DFT results

Calculations on a (010)-oriented monoclinic Hf2Se3 surface (space group C2/c, No. 15) (t_film = 5.6 Å) with HSE (remark: doubtful: it includes the strain energy of another functional's geometry) yield a γ_surf of 0.70 J/m². With GGA-PBEsol, we obtain for Fe-site Zn in hexagonal Nb2Fe3Co (space group P63/mmc, No. 194) (1/18 substitution) a substitution energy of 0.41 eV. With r²SCAN, we obtain for the neutral Co vacancy in rhombohedral CoAgCu3 (space group R3m, No. 160) (supercell size: 35 atoms) a density of states within about 0.4 eV of the Fermi energy of 0.403 states/eV per atom, a degree of spin polarisation around E_F of -30.52 %, a total spin magnetic moment of the cell of 11.34 μ_B and a max. atomic spin moment m_s of 1.973 μ_B. With SCAN, we obtain for Ti3WSi8 (space group C222) a density of states within about 0.4 eV of the Fermi energy of 0.325 states/eV per atom. Calculations on the neutral Sb vacancy in orthorhombic Ca5Zn2Sb (space group Fmmm, No. 69) (supercell size: 32 atoms) with GGA-PBEsol yield a density of states within about 0.4 eV of the Fermi energy of 0.874 states/eV per atom. Calculations on Al-site Zr in trigonal Co2AlSi2 (space group P-3m1, No. 164) (1/9 substitution) with r²SCAN yield a lattice constant a of 3.926 Å, a unit-cell edge length c of 4.594 Å, a ⟨d_NN⟩ (dopant site, 6-fold coordination) of 2.449 Å and a relative change in mean atomic volume of 1.899 %. With CAM-B3LYP, we obtain for Cu-site Co in tetragonal BaCu2O2 (space group I41/amd, No. 141) (1/12 substitution) a calculated maximum gap around the Fermi energy of 4.772 eV, a calculated energy separation between the highest filled and lowest empty states of 4.772 eV, a total spin magnetic moment of the cell of 2 μ_B and a max. atomic spin moment m_s of 1.861 μ_B. With HSE, we obtain for a (111)-oriented body-centered cubic vanadium metal surface (t_film = 12.0 Å) a calculated energy band gap of 0.00 eV. Measurements on bulk V (Im-3m) find a band gap of 0 eV (a metal, no gap). Calculations on La4AsPSe2 (space group C2) with PET-OMAD-S (machine-learned potential) yield a bulk modulus B of 69 GPa. With r²SCAN, we obtain for the neutral Gd vacancy in hexagonal CsGdS2 (space group P63/mmc, No. 194) (supercell size: 32 atoms) a max. atomic spin moment m_s of 7.003 μ_B. With GGA-PBEsol, we obtain for BaLaCuS3 (space group P21/m) a bulk modulus B of 56 GPa. With BEEF-vdW, we obtain for Mg3PtGa3Ge2 (space group P-62m) a density of states within about 0.2 eV of the Fermi energy of 0.179 states/eV per atom. With MS-PBEl, we obtain for the (100) surface of Zr2Pt2Ga (space group C2/c) (17.7 Å film) (remark: doubtful: it includes the strain energy of another functional's geometry) a γ_surf of 1.96 J/m². With r²SCAN, we obtain for a nanosheet of triclinic ScSe2 (space group P-1, No. 2) (1 monolayer) an E_vac − E_CBM of 4.39 eV. Calculations on Sn-site Sb in L12 Pt3Sn (1/8 substitution) with HSE (remark: doubtful: it includes the strain energy of another functional's geometry) yield a substitution energy of 0.92 eV. Calculations on ZnIn11As10Sb2 (space group Fmm2) with HSE yield a calculated maximum gap around the Fermi energy of 0.254 eV and a calculated energy separation between the highest filled and lowest empty states of 0.000 eV. Calculations on a (110)-oriented cubic Ra2CaSeO6 surface (space group Fm-3m, No. 225) (t_film = 11.7 Å) with r²SCAN yield an E_vac − E_CBM of 2.93 eV. Calculations on the neutral Ba vacancy (14-fold site) in orthorhombic Ba5Pt2In (space group Fmmm, No. 69) (32-atom cell, chemical potentials of the pure elements) with PET-MAD-S 1.6 (machine-learned potential) yield a formation energy E_f of 1.00 eV. Calculations on orthorhombic VCoAs (space group Pnma, No. 62) with DFT-LDA (remark: doubtful: it includes the strain energy of another functional's geometry) yield a formation energy of -0.52 eV per atom. Calculations on tetragonal Ru3FeGa2 (space group P4/mmm, No. 123) with GGA-PBEsol yield a lattice constant a of 2.959 Å and a unit-cell edge length c of 8.919 Å. Calculations on a nanosheet of Mn2Ga2Se5 with HSEsol (remark: not the ground state) yield a max. atomic spin moment m_s of 4.599 μ_B. With GGA-PBEsol, we obtain for Li substituting for Ag in Ti2Ag (space group I4/mmm) (1 in 9) a density of states within about 0.4 eV of the Fermi energy of 0.836 states/eV per atom. Calculations on LaRhGa6 (space group P4/mmm) with GGA-PBEsol yield a density of states within about 0.4 eV of the Fermi energy of 0.331 states/eV per atom. With r2SCAN+D4, we obtain for the neutral Ga vacancy (site 3 of 4) in monoclinic Ga4Al2N5P (space group Cm, No. 8) (supercell size: 36 atoms) a calculated energy separation between the highest filled and lowest empty states of 0.000 eV. With r²SCAN, we obtain for rock-salt muriate of potash a lattice constant a of 6.289 Å. As measured, it has a = 6.29 Å (298 K). Calculations on a (001)-oriented tetragonal Ti2NbCN2 surface (space group I4/mmm, No. 139) (t_film = 12.8 Å) with r²SCAN yield an average nearest-neighbor distance of 2.106 Å, a vertical distance between the film's topmost and bottommost nuclei of 10.93 Å and a minimum interatomic distance of 2.036 Å. Calculations on a neutral Nb vacancy in NbOBr3 (space group P-421m) (40-atom cell) with vdW-DF-C09 yield a total spin magnetic moment of the cell of 1 μ_B and a max. atomic spin moment m_s of 0.452 μ_B. With HSE, we obtain for neutral interstitial Y in hexagonal Y6NiSb2 (space group P-62m, No. 189) (27-atom cell, chemical potentials of the pure elements) (remark: doubtful: it includes the strain energy of another functional's geometry) a formation energy E_f of 3.07 eV. Calculations on TiVRu4Ni2 (space group Cmmm) with r2SCAN+rVV10 yield a density of states within about 0.4 eV of the Fermi energy of 0.834 states/eV per atom and an energy of mixing ΔE_mix (reference states: VRu2Ni and TiRu2Ni, both in space group P4/mmm) of -3.066 meV per atom. With rev-vdW-DF2, we obtain for S-site P (site 2 of 2) in trigonal ZrPt2S2Te4 (space group P3m1, No. 156) (1/8 substitution) a density of states within about 0.4 eV of the Fermi energy of 0.352 states/eV per atom. With r2SCAN+SOC, we obtain for a (100)-oriented tetragonal TiMo2Al2 surface (space group P4/mbm, No. 127) (t_film = 10.1 Å) a calculated energy band gap of 0.00 eV. With GGA-PBEsol, we obtain for Mo-site Co in cupric molybdate-III (1/4 substitution) (remark: not the ground state; doubtful) a substitution energy of 5.91 eV.